PBEsol predicts that WIrGe₂ [Fm-3m] has a second-order elastic constant C44 of 48.41 GPa, a ħω_p (directional average) of 5.636 eV, an orientation-averaged ρλ product of 9.579 10⁻¹⁶ Ω m², a ν_VRH of 0.364, a polycrystalline longitudinal elastic wave velocity v_l of 4.648 km/s and a polycrystalline transverse sound velocity of 2.146 km/s. CHGNet 0.3.0 (machine-learned potential) gives ZrS [P4/nmm] a second-order elastic constant C44 of 14.17 GPa, a ν_VRH of 0.340, a polycrystalline longitudinal elastic wave velocity v_l of 4.034 km/s, a polycrystalline transverse sound velocity of 1.988 km/s and a Debye temperature from elastic constants of 251.0 K. PET-OMAD-S (machine-learned potential) gives Bi2O2S [P-3m1] a second-order elastic constant C44 of 57.41 GPa, a ν_VRH of 0.324, a polycrystalline longitudinal elastic wave velocity v_l of 4.214 km/s, a polycrystalline transverse sound velocity of 2.153 km/s and a Debye temperature from elastic constants of 273.3 K. PBEsol gives stishovite (SiO₂) a second-order elastic constant C44 of 241.2 GPa, a highest Γ-point phonon frequency of the simulation cell of 926.2 cm-1, a ν_VRH of 0.210, a polycrystalline longitudinal elastic wave velocity v_l of 11.67 km/s, a polycrystalline transverse sound velocity of 7.074 km/s and a Debye temperature from elastic constants of 1170 K. Experiment gives it a C44 of 252 GPa (stishovite (rutile structure), 298 K), a Poisson's ratio of 0.217 (single crystal, Hill average of measured single-crystal constants), a longitudinal speed of sound of 11.771 km/s (stishovite, single crystal, 298 K, Hill average from single-crystal constants, Brillouin scattering), a transverse speed of sound of 7.174 km/s (polycrystal, ultrasonic) and a Debye temperature of 1152 K (stishovite, 298 K). PBE+D3 gives RbN₂ [I4/mmm] a second-order elastic constant C44 of 3.77 GPa. PET-OMAD-S (machine-learned potential) predicts that ordered Sc₀.₅In₀.₅N [R3m] has a second-order elastic constant C44 of 35.07 GPa, a ν_VRH of 0.349, a polycrystalline longitudinal elastic wave velocity v_l of 6.128 km/s, a polycrystalline transverse sound velocity of 2.949 km/s and a Debye temperature from elastic constants of 401.8 K. SevenNet-0 (machine-learned potential) predicts that Na₂Zn [I4/mcm] has a second-order elastic constant C44 of 7.78 GPa, a ν_VRH of 0.324, a polycrystalline longitudinal elastic wave velocity v_l of 3.630 km/s, a polycrystalline transverse sound velocity of 1.851 km/s and a Debye temperature from elastic constants of 206.2 K. PBEsol predicts that Ga4PAsSb2 [I-42m] has a second-order elastic constant C44 of 46.12 GPa, a ν_VRH of 0.250, a Vickers hardness H_V from an empirical formula of 5.570 GPa, a polycrystalline longitudinal elastic wave velocity v_l of 4.589 km/s, a polycrystalline transverse sound velocity of 2.650 km/s and a Debye temperature from elastic constants of 300.2 K. PBE predicts that Mg₃Sb₂ [P-3m1] has a second-order elastic constant C44 of 14.11 GPa, a ν_VRH of 0.324, a polycrystalline longitudinal elastic wave velocity v_l of 4.050 km/s, a polycrystalline transverse sound velocity of 2.066 km/s and a Debye temperature from elastic constants of 231.3 K. In experiments on it, the longitudinal speed of sound is 3.79 km/s, the transverse speed of sound is 1.984 km/s (polycrystal, resonant ultrasound spectroscopy) and the Debye temperature is 241 K (single crystal, calorimetric, T^3 term of low-temperature heat capacity). LDA predicts that gamma-VH₂ has a second-order elastic constant C44 of 105.7 GPa, a ν_VRH of 0.285, a polycrystalline longitudinal elastic wave velocity v_l of 8.210 km/s, a polycrystalline transverse sound velocity of 4.502 km/s and a Debye temperature from elastic constants of 827.7 K. PET-OMAD-S (machine-learned potential) gives CuAu-I-type GaAs₀.₅Sb₀.₅ a second-order elastic constant C44 of 43.40 GPa, a ν_VRH of 0.247, a Vickers hardness H_V from an empirical formula of 4.941 GPa, a polycrystalline longitudinal elastic wave velocity v_l of 4.221 km/s, a polycrystalline transverse sound velocity of 2.447 km/s and a Debye temperature from elastic constants of 274.6 K. LDA gives cubic Na₃Sb [Fm-3m] a second-order elastic constant C44 of 29.05 GPa and a ν_VRH of 0.285. PBEsol predicts that InN (+3% biaxial strain in the (0001) plane) has a second-order elastic constant C44 of 52.40 GPa, a strain energy E_s of 19.80 meV atom⁻¹, a mean biaxial stress (tension positive) of 6.820 GPa, a ν_VRH of 0.295, a polycrystalline longitudinal elastic wave velocity v_l of 5.247 km/s and a polycrystalline transverse sound velocity of 2.830 km/s. As measured, InN (P63mc) has a C44 of 55 GPa (film, grazing-incidence inelastic x-ray scattering). PET-OMat-S+D3(BJ) (machine-learned potential) gives YInN₂ [P-4m2] a second-order elastic constant C44 of 39.19 GPa, a ν_VRH of 0.376, a polycrystalline longitudinal elastic wave velocity v_l of 5.248 km/s, a polycrystalline transverse sound velocity of 2.341 km/s and a Debye temperature from elastic constants of 306.4 K. PET-OMat-S (machine-learned potential) gives CoPtNiAl₃ [P4mm] a second-order elastic constant C44 of 100.9 GPa, a ν_VRH of 0.334, a polycrystalline longitudinal elastic wave velocity v_l of 5.494 km/s, a polycrystalline transverse sound velocity of 2.746 km/s and a Debye temperature from elastic constants of 392.2 K. PBEsol gives SnTe [R3m] a second-order elastic constant C44 of 50.67 GPa, a ν_VRH of 0.231, a polycrystalline longitudinal elastic wave velocity v_l of 3.655 km/s, a polycrystalline transverse sound velocity of 2.162 km/s and a Debye temperature from elastic constants of 226.7 K. When SnTe (Fm-3m) is measured, the Poisson's ratio is 0.267 (isotropic average of measured elastic constants), the longitudinal speed of sound is 3005 m/s and the transverse speed of sound is 1750 m/s (ultrasonic pulse echo). When SnTe (cubic NaCl, Fm-3m) is measured, the Debye temperature is 175 K (calorimetric, three-dimensional Debye fit, 50 K to room temperature). MACE-MPA-0 (machine-learned potential) predicts that ZrTaB2 [P4/mmm] has a second-order elastic constant C44 of 99.83 GPa, a ν_VRH of 0.254, a polycrystalline longitudinal elastic wave velocity v_l of 6.605 km/s, a polycrystalline transverse sound velocity of 3.791 km/s and a Debye temperature from elastic constants of 527.8 K. PET-OMAD-S (machine-learned potential) gives chalcopyrite AgAlTe₂ a second-order elastic constant C44 of 22.29 GPa, a highest Γ-point phonon frequency of the simulation cell of 309.4 cm-1, a ν_VRH of 0.346, a polycrystalline longitudinal elastic wave velocity v_l of 3.582 km/s, a polycrystalline transverse sound velocity of 1.738 km/s and a Debye temperature from elastic constants of 187.1 K. EAM (force field) gives AgAl [P6₃/mmc] (remark: doubtful: it relaxed to a cell whose proportions differ from the given one's by over 8%) a second-order elastic constant C44 of 20.24 GPa, a ν_VRH of 0.369, a polycrystalline longitudinal elastic wave velocity v_l of 4.690 km/s, a polycrystalline transverse sound velocity of 2.137 km/s and a Debye temperature from elastic constants of 280.0 K. PBEsol predicts that blue gold (AuIn₂) has a second-order elastic constant C44 of 23.89 GPa, a ν_VRH of 0.359, a polycrystalline longitudinal elastic wave velocity v_l of 3.099 km/s, a polycrystalline transverse sound velocity of 1.455 km/s and a Debye temperature from elastic constants of 170.6 K. Experimentally, it has a Debye temperature of 187 K (CaF2 type, calorimetric, extrapolated to 0 K). SevenNet-l3i5 (machine-learned potential) predicts that Hf₂ZrTaN₄ [I-4m2] has a second-order elastic constant C44 of 68.45 GPa, a ν_VRH of 0.342, a polycrystalline longitudinal elastic wave velocity v_l of 5.780 km/s, a polycrystalline transverse sound velocity of 2.829 km/s and a Debye temperature from elastic constants of 418.2 K. PET-OMAD-S (machine-learned potential) gives AlB2-type NbB2 [P6/mmm] a second-order elastic constant C44 of 219.6 GPa, a ν_VRH of 0.207, a polycrystalline longitudinal elastic wave velocity v_l of 8.462 km/s, a polycrystalline transverse sound velocity of 5.145 km/s and a Debye temperature from elastic constants of 810.3 K. In the lab, NbB2 (P6/mmm) shows a Debye temperature of 846 K (polycrystal, calorimetric, low-temperature specific heat). PET-OMAD-S (machine-learned potential) gives ThCr2Si2-type ScCo₂Si₂ a second-order elastic constant C44 of 98.53 GPa, a ν_VRH of 0.256, a polycrystalline longitudinal elastic wave velocity v_l of 7.242 km/s, a polycrystalline transverse sound velocity of 4.147 km/s and a Debye temperature from elastic constants of 579.9 K. LDA predicts that Ga2AlP2Sb [P3m1] has a second-order elastic constant C44 of 36.86 GPa, a ν_VRH of 0.267, a Vickers hardness H_V from an empirical formula of 6.248 GPa, a polycrystalline longitudinal elastic wave velocity v_l of 5.462 km/s, a polycrystalline transverse sound velocity of 3.082 km/s and a Debye temperature from elastic constants of 362.9 K. PET-OMAD-S (machine-learned potential) predicts that HfSnS₄ [I-4] has a second-order elastic constant C44 of 11.13 GPa, a ν_VRH of 0.251, a polycrystalline longitudinal elastic wave velocity v_l of 2.288 km/s, a polycrystalline transverse sound velocity of 1.319 km/s and a Debye temperature from elastic constants of 143.6 K. PET-OMAD-S (machine-learned potential) gives Cd₃Se₂Te [P-3m1] a second-order elastic constant C44 of 32.23 GPa, a ν_VRH of 0.325, a polycrystalline longitudinal elastic wave velocity v_l of 3.617 km/s, a polycrystalline transverse sound velocity of 1.840 km/s and a Debye temperature from elastic constants of 213.3 K. PBE predicts that rock-salt LiH has a second-order elastic constant C44 of 48.88 GPa, a ν_VRH of 0.076, a polycrystalline longitudinal elastic wave velocity v_l of 10.69 km/s, a polycrystalline transverse sound velocity of 7.241 km/s and a Debye temperature from elastic constants of 1176 K. In the lab, LiH (Fm-3m) shows a C44 of 45.9 GPa (single crystal, 298 K, 7Li isotope, adiabatic), a Poisson's ratio of 0.086 (polycrystal, 298 K, 6Li isotope, ultrasound), a longitudinal speed of sound of 10.15 km/s (polycrystal, 298 K, 7Li isotope, Voigt average of single-crystal constants, ultrasound), a transverse speed of sound of 6.75 km/s (polycrystal, 298 K, 7Li isotope, ultrasound) and a Debye temperature of 1083 K (300 K, from elastic constants, from ultrasonic elastic constants). PET-OMAD-S (machine-learned potential) gives InBAs₂ [P-4m2] a second-order elastic constant C44 of 54.94 GPa, a ν_VRH of 0.295, a Vickers hardness H_V from an empirical formula of 5.511 GPa, a polycrystalline longitudinal elastic wave velocity v_l of 4.699 km/s, a polycrystalline transverse sound velocity of 2.534 km/s and a Debye temperature from elastic constants of 309.6 K. PET-OMAD-S (machine-learned potential) gives NaZnAs [P4/nmm] a second-order elastic constant C44 of 21.23 GPa, a highest Γ-point phonon frequency of the simulation cell of 223.1 cm-1, a ν_VRH of 0.261, a polycrystalline longitudinal elastic wave velocity v_l of 3.934 km/s, a polycrystalline transverse sound velocity of 2.237 km/s and a Debye temperature from elastic constants of 272.8 K. PET-OMAD-S (machine-learned potential) predicts that Hg₂ZnTe₃ [I-4m2] has a second-order elastic constant C44 of 21.90 GPa, a ν_VRH of 0.346, a polycrystalline longitudinal elastic wave velocity v_l of 2.942 km/s, a polycrystalline transverse sound velocity of 1.429 km/s and a Debye temperature from elastic constants of 150.1 K. PBEsol gives rock-salt TiC [Fm-3m] a second-order elastic constant C44 of 171.0 GPa, a ν_VRH of 0.214, a polycrystalline longitudinal elastic wave velocity v_l of 10.15 km/s, a polycrystalline transverse sound velocity of 6.119 km/s and a Debye temperature from elastic constants of 938.1 K. Measurements on TiC (Fm-3m) find a C44 of 180.9 GPa (single crystal, 298 K), a Poisson's ratio of 0.19 (face centered cubic), a longitudinal speed of sound of 10.09 km/s (ceramic, 96% dense, pulse-echo ultrasonic), a transverse speed of sound of 6.1 km/s (ceramic, 96% dense, pulse-echo ultrasonic) and a Debye temperature of 860 K (calorimetric). EAM (force field) predicts that TiAgAl₂ [P4/mmm] (remark: doubtful: it relaxed to a cell whose proportions differ from the given one's by over 8%) has a second-order elastic constant C44 of 27.77 GPa, a ν_VRH of 0.378, a polycrystalline longitudinal elastic wave velocity v_l of 4.735 km/s, a polycrystalline transverse sound velocity of 2.099 km/s and a Debye temperature from elastic constants of 272.9 K.